formula; symmetry; system; experiment; method; remark; volume [Å³ per atom]
tetragonal scheelite BiVO₄; -; biaxially strained by +1.6% in the (001) plane; unstrained BiVO4 (Pbcn): volume 13.51 Å³/atom (diffraction); SevenNet-l3i5 (machine-learned potential); -; 13.3
cotunnite-type SnCl₂; -; relaxed from Pnma; volume 26.49 Å³/atom (diffraction); vdW-DF-cx; -; 24.5
C₁₇H₂₂B₁₀; P-1; P = 2 GPa; C17H22B10 (P-1) at ambient pressure: volume 9.63 Å³/atom (293 K, diffraction); rVV10; doubtful: the cell isn't fully relaxed; 8.1
BeO; P4₂/mnm; -; volume 6.97 Å³/atom (diffraction); PET-MAD-S 1.6 (machine-learned potential); -; 7.1